formula, space group, case, method, remark, volume [Å³ per atom], lab value
MgHfN2, I41/amd, -, DFT-r2SCAN, -, 11, -
Heusler HfPd2Sn, Fm-3m, +1.6% biaxial strain in the (001) plane, r2SCAN+D3(BJ)+SOC, -, 17, -
NiP, "Cmcm, no. 63", -, r2SCAN+SOC, -, 12, NiP (Pbca): volume = 12.72 Å³/atom (diffraction)
IrCu3, "Pmm2, no. 25", -, DFT-PBEsol, -, 12, -
Se, "P4_2/mnm, no. 136", -, HSE06+D3(BJ), -, 25, "Se (P21/c): volume = 28.47 Å³/atom (173 K, diffraction)"
AsP, "P-3m1, no. 164", at 6 gigapascals, r2SCAN+D3(BJ), -, 19, -
Ca2YSe3, "C2/m, no. 12", -, DFT-HSE06, -, 25, -
ZnB2GeO6, "R-3, no. 148", -, DFT-PBEsol, -, 9, -
Ta10AgAu, "C2/m, no. 12", -, EAM (force field), -, 18, -
CGe2Si5, "P3m1, no. 156", -, GFN1-xTB (tight binding), -, 20, -
Cu2PS4, "I-42m, no. 121", -, PET-OMat-S (machine-learned potential), -, 20, -
Be3HgS2Se2, "Fmm2, no. 42", -, r2SCAN+D3(BJ), -, 18, -
Mg6SSe2Te3, "Pm, no. 6", +2.4% (100) biaxial strain, DFT-PBEsol, -, 29, -
Hf2ZrSeTe5, P3m1, at 2 GPa, optB88-vdW, -, 29, -
Mn2RhIn, "F-43m, no. 216", -, DFT-HSE06, not the ground state, 16, -
In4HgSeTe2, "P2/m, no. 10", -, DFT-r2SCAN, -, 28, -
AlIn6GaN8, "P3m1, no. 156", -, DFT-r2SCAN, -, 14, -
Cd2Sn2P3Sb, C2, +3% biaxial strain in the (010) plane, HISS, -, 28, -
CsRbY2Se4, "P-6m2, no. 187", -, DFT-HSE06, -, 32, -
alpha-AgGaO2, "R-3m, no. 166", -1.5% [1-100] uniaxial strain, PET-OMAD-S+D3(BJ) (machine-learned potential), -, 12, "unstrained AgGaO2 (Pna21): volume = 13.59 Å³/atom (293 K, diffraction)"
AlSiTe, "R-3m, no. 166", -, DFT (LDA), -, 26, -
Cu2CdPbS4, I-42m, -, DFT-HSE06, -, 22, -
K2PoI6, "I4/m, no. 87", -, DFT-r2SCAN, -, 45, -
Ti2HfGa5, "I4mm, no. 107", -, PET-OMat-S (machine-learned potential), -, 17, -
chalcopyrite MgSiAs2, -, +1.5% (001) biaxial strain, DFT-HSE06, -, 24, -
Na2AcYS4, P2/m, at 1.5 GPa, r2SCAN+SOC, -, 24, -
BaAgZn2Ga, "Imm2, no. 44", at 2 gigapascals, vdW-DF3-opt1, -, 21, -
MgZn4O5, I4/mmm, +1.5% biaxial strain in the (100) plane, DFT-r2SCAN, -, 10, -
Cd3In2GaBi3S3, Cm, -, DFT-r2SCAN, -, 31, -
WMoRhCu, "Pmmm, no. 47", -, DFT-r2SCAN, -, 14, -
ZrTiAg, "P4/mmm, no. 123", -, r2SCAN+SOC, -, 19, -
TiS, "P-6m2, no. 187", -, GFN1-xTB (tight binding), -, 16, TiS (R-3m): volume = 14.86 Å³/atom (diffraction)